Benchmark for C28H32O4S2 (P-1)

Volume
- lab: 9.65 Å³/atom (180 K, diffraction)
- calculated, r²SCAN+rVV10: 9.01 Å³/atom